When tetragonal TaNbWMo [P4/nmm, tetragonal] is calculated with TM, the density of states N(E) averaged over approximately EF ± 0.4 eV is 0.766 states/eV per atom.
When rhombohedral Ca2FeRh3 [R-3m, rhombohedral] is calculated with DFT (r2SCAN) (remark: not the ground state), the density of states N(E) averaged over approximately EF ± 0.4 eV is 0.719 states/eV per atom and the maximum spin magnetic moment on a single atom is 3.121 μB.
We ran vdW-DF2 on tetragonal bismuth oxyselenide [I4/mmm, tetragonal] (sheared by +1.5% between the [001] and [100] axes) and found that its theoretical energy band gap is 0.22 eV.
We ran optB88-vdW on Zr3Pd2Cu [Cmmm] and found that its formation enthalpy is -0.46 eV/atom.
When monoclinic WMo6 [C2/m, monoclinic] is calculated with DFT (PBEsol), the density of states N(E) averaged over approximately EF ± 0.2 eV is 0.623 states/eV per atom.
Experimentally, Mn3Ge (D0_22, I4/mmm) has a saturation moment per atom of 0.23 μB (298 K, composition Mn3.4Ge). When hexagonal Mn3Ge [P63/mmc, hexagonal] is calculated with DFT (r2SCAN), the magnetization M is 2.47 μB/atom.
When trigonal CrSeS [P3m1, trigonal] (lattice fixed to that of VSeS) is calculated with hybrid DFT (HSE06), the density of states N(E) averaged over approximately EF ± 0.2 eV is 0.289 states/eV per atom, the spin polarization ratio near the Fermi energy is 52.01 % and the maximum spin magnetic moment on a single atom is 2.923 μB.
In the lab, unstrained LaAlO3 (pseudocubic perovskite, R-3c) shows a density of 6.51 g/cm³ (single crystal, 298 K). We ran DFT (r2SCAN) on cubic LAO [Pm-3m, cubic] (biaxially strained by -1% in the (001) plane) and found that its density ρ is 6.638 g cm⁻³, its mean nearest-neighbour (NN) spacing is 2.035 Å, its shortest O–X distance (X in the first shell) is 1.873 Å, its longest O–X distance (X = first-shell neighbor) is 1.906 Å and its strain perpendicular to the (001) plane is 0.765 %.
Measurements on NaAlSe2 (C2/c) find a volume of 24.88 Å³/atom (diffraction). We ran MACE-MPA-0 (machine-learned potential) on NaAlSe2 [I-42d] and found that its volume per atom is 26.6 Å³ per atom.
When orthorhombic SnGe5Pb2 [Pmm2, orthorhombic] is calculated with hybrid DFT (HSE06), the theoretical energy band gap is 0.00 eV.
We ran hybrid DFT (HSE06) on monoclinic NbNi5 [C2/m, monoclinic] and found that its theoretical energy band gap is 0.00 eV.
Experimentally, TaCo2 (Fd-3m) has a = 6.729 Å (β, f.c.c.). Experimentally, TaCo2 (α, MgZn2 type, P63/mmc) has a density of 12.73 g/cm³ (X-ray density, X-ray diffraction). When cubic Laves phase TaCo2 is calculated with DFT (r2SCAN), the density ρ is 12.88 g cm⁻³, the mean nearest-neighbour (NN) spacing is 2.526 Å, the lattice parameter a is 6.756 Å and the avg. NN distance at the Ta site (16 neighbors) is 2.832 Å.
We ran DFT (PBEsol) on hexagonal Y3CoScS7 [P63, hexagonal] and found that its maximum spin magnetic moment on a single atom is 0.802 μB.
We ran PBEsol+D3 on hexagonal Mg7In [P-6m2, hexagonal] (remark: doubtful: it includes the strain energy of another functional's geometry) and found that its formation enthalpy is -0.06 eV/atom.
When orthorhombic InGaBi2 [Amm2, orthorhombic] is calculated with DFT (r2SCAN) (remark: doubtful: it includes the strain energy of another functional's geometry), the formation enthalpy is -0.04 eV/atom.
When tetragonal CaRuCuSi2 [I-4m2, tetragonal] (biaxially strained by -1.5% in the (001) plane) is calculated with OFR2 (remark: doubtful), the energy difference ΔE with respect to the unstrained lattice is 3.948 meV/atom.